formula	space group	case	theory	remark	highest zone-center phonon [cm-1]	measured
YNi4In	F-43m	-	HSE12	without LO-TO splitting	300	-
Bi3InS6	R3m	+1.5% biaxial strain in the (0001) plane	r²SCAN+D3(BJ)	without LO-TO splitting	269	-
Mg3NbIr4	P4/mmm	-	DFT (PBEsol)	without LO-TO splitting	371	-
trigonal In4Bi	P-3m1	-	MACE-MPA-0 (machine-learned potential)	without LO-TO splitting	89	-
rhombohedral ordered PbS0.2Te0.8	R3m	-	MACE-MPA-0 (machine-learned potential)	doubtful: it relaxed to a cell whose proportions differ from the given one's by over 8%; without LO-TO splitting	173	-
Cs2TlInF6	Fm-3m	-	DFT (PBEsol)	without LO-TO splitting	482	-
hexagonal Ti6TaSiC4	P-6m2	-	PET-MAD-S 1.6 (machine-learned potential)	without LO-TO splitting	638	-
Na2ZnGeS3Te	Cm	-	DFT (PBEsol)	without LO-TO splitting	374	-
Pt3Cu2Ge	Cmmm	-	HSEsol	without LO-TO splitting	222	-
Zr4Ta4HgAu3	I4mm	-	DFT (r2SCAN)	without LO-TO splitting	197	-
orthorhombic Nb3MoRu2	Cmmm	-	DFT (PBEsol)	without LO-TO splitting	254	-
HgInAsSe	R3m	-	DFT (PBEsol)	without LO-TO splitting	215	-
SrMgO2	P3121	on the lattice of BaMgO2	hybrid DFT (HSE06)	without LO-TO splitting	572	-
orthorhombic TiSi2C3	Pmm2	-	DFT (PBEsol)	without LO-TO splitting	820	-
Sc2HfN3	P-3m1	-	PET-OMat-S (machine-learned potential)	without LO-TO splitting	546	-
rhombohedral ordered Cd0.8Zn0.2S0.2Te0.8	R3m	-	DFT (r2SCAN)	without LO-TO splitting	270	-
tetragonal ordered MgSn0.5Si0.5N2	I-42m	pressurized to 15 GPa	DFT (r2SCAN)	without LO-TO splitting	869	-
MnGa2Se4	I-4	-3.6% biaxial strain in the (001) plane	DFT (r2SCAN)	without LO-TO splitting	258	unstrained MnGa2Se4 (I-4): highest zone-centre phonon = 255.3 cm⁻¹ (single crystal, 295 K, polarised Raman)
Nb5Fe	P4/mmm	-	MEAM (force field)	without LO-TO splitting	218	-
cubic TaNb2Ru	F-43m	-	PET-OMat-S (machine-learned potential)	without LO-TO splitting	230	-
A15 Nb3Sb	-	-	PET-OMAD-S (machine-learned potential)	without LO-TO splitting	233	highest zone-centre phonon = 264.6 cm⁻¹ (single crystal, 33 K, Raman scattering)
Gd2BiO2	I4/mmm	-1% biaxial strain in the (001) plane	DFT (PBEsol)	without LO-TO splitting	518	-
defect chalcopyrite MnGa2S4	-	-	hybrid DFT (HSE06)	without LO-TO splitting	358	-
B3P2Sb	Imm2	-	DFT (r2SCAN)	without LO-TO splitting	790	-
TiVC2	R3m	-	DFT (PBEsol)	without LO-TO splitting	704	-
monoclinic Li4AgAu3O4	C2/m	-	DFT (PBEsol)	without LO-TO splitting	516	-
rhombohedral V3Fe5	R32	constrained to the Mn3Fe5 lattice	DFT (PBEsol)	without LO-TO splitting	357	-
trigonal MgCd3Hg2S6	P3m1	[11-20] axis strained uniaxially by +1.6%	SevenNet-l3i5+D3(BJ) (machine-learned potential)	without LO-TO splitting	342	-
cubic MgZrCo4	F-43m	-	PET-OMat-S (machine-learned potential)	without LO-TO splitting	317	-
K2YO6Cl	Fm-3m	-	MACE-MPA-0 (machine-learned potential)	without LO-TO splitting	583	-
LiAgCl2	P-4m2	-	AM05	without LO-TO splitting	306	-
tetragonal ordered CdS0.6Se0.4	I-4m2	[001] axis strained uniaxially by -1%	hybrid DFT (HSE06)	without LO-TO splitting	281	-